Calculated properties

When lakargiite (calcium zirconate) is calculated with GGA-PBEsol, the mean atomic volume is 12.8 Å³/atom. In the lab, it shows a volume of 12.87 Å³/atom (diffraction).
When Fe3Ni2 (space group No. 166) is calculated with MACE-MPA-0 (machine-learned potential) (remark: without LO-TO splitting), the ω_max(Γ) is 251 cm-1.
We ran HSE06+D3 on Kr (space group P63/mmc) and found that its computed minimum direct band gap is 8.649 eV. In the lab, Kr (Fm-3m) shows a band gap of 11.6 eV (exciton series limit in absorption and reflection).
We ran r²SCAN+D4 on C18H14N2S4 (space group No. 14) (+1% (100) biaxial strain) and found that its mean atomic volume is 11.2 Å³/atom. In the lab, unstrained C18H14N2S4 (P21/c) shows a volume of 11.28 Å³/atom (295 K, diffraction).
When Mg3Pt3Zn2 (space group No. 71) (+1.5% (001) biaxial strain) is calculated with SevenNet-0 (machine-learned potential), the strain energy E_s is 2.473 meV per atom and the average in-plane normal stress (+ tensile, − compressive) is 1.617 GPa.
We ran PBEsol+DMFT on TiCo4Cu (space group No. 216) and found that its long-time d-shell moment in the paramagnet (maximum over sites) is 0.466 Bohr magnetons, its largest instantaneous d-shell magnetic moment is 1.622 Bohr magnetons and its quasiparticle mass enhancement factor m*/m_b is 1.786.
When HgCd4S3Se2 (space group No. 44) is calculated with PET-MAD-S 1.6 (machine-learned potential), the B_0 is 54 GPa.
We ran r²SCANh on LiNbRuSi (space group F-43m) and found that its computed minimum direct band gap is 2.101 eV.
We ran PET-OMAD-S (machine-learned potential) on Tl2GeClBr3 (space group No. 71) and found that its mean atomic volume is 31.7 Å³/atom.
We ran GGA-PBEsol on Rb2CdZnF6 (space group Fm-3m) and found that its softest optical mode frequency at q = 0 (negative if unstable) is 58.33 cm-1.
We ran LAK on SrCu2O3 (space group No. 65) and found that its mean density of states in a window of roughly ±0.2 eV centred on E_F is 0.304 states/eV per atom.
We ran LDA on TaPt (space group Pm-3m) (remark: without LO-TO splitting) and found that its ω_max(Γ) is 39 cm-1.
We ran GGA-PBEsol on W6Mo3Cr3C7N5 (space group No. 1) and found that its mean atomic volume is 9.6 Å³/atom.
When Zr2N2O (space group C2/m) (+1% biaxial strain in the (100) plane) is calculated with HSE, the computed electronic band gap is 2.84 eV.
When In3GaSe4 (space group P3m1) (-1.6% uniaxial strain along [11-20]) is calculated with r²SCAN+D3(BJ), the mean atomic volume is 28.0 Å³/atom.
When PbSnSeTe (space group No. 186) is calculated with HSE, the computed minimum direct band gap is 1.196 eV and the orientationally averaged effective hole mass (harmonic average) is 0.366 mₑ.
We ran mBEEF on Fe4IrPdGe2 (space group P-4m2) and found that its mean density of states in a window of roughly ±0.2 eV centred on E_F is 0.413 states/eV per atom, its DOS spin polarization near E_F is -0.47 % and its maximum local spin moment is 2.873 Bohr magnetons.
When C8H4I2O2 (space group C2/c) is calculated with r²SCAN+D3(BJ) (remark: doubtful), the orientationally averaged effective hole mass (harmonic average) is 4.607 mₑ.
When GeBi6Te10 (space group No. 166) is calculated with rev-vdW-DF2, the mean atomic volume is 33.8 Å³/atom.
When ordered In0.875Al0.125Sb (space group No. 38) is calculated with HSE, the ΔE_f is -0.23 eV atom⁻¹.
We ran PET-OMAD-S (machine-learned potential) on Fe2CoAl2Ga2 (space group No. 69) (-1.5% (001) biaxial strain) and found that its mean atomic volume is 12.5 Å³/atom.
When TiW2TaC4 (space group No. 10) is calculated with HSE, the computed electronic band gap is 0.00 eV.
We ran r²SCAN+D3(BJ) on C10H10O2S2 (space group No. 15) (-0.75% (010) biaxial strain) and found that its mean atomic volume is 10.1 Å³/atom. As measured, unstrained C10H10O2S2 (C2/c) has a volume of 10.54 Å³/atom (153 K, diffraction).
We ran GGA-PBEsol on Pt2Ni3TiAl6 (space group No. 38) (remark: doubtful: the average over energy may be far from the value at the Fermi level itself, and can even change the other way) and found that its mean density of states in a window of roughly ±0.4 eV centred on E_F is 0.477 states/eV per atom.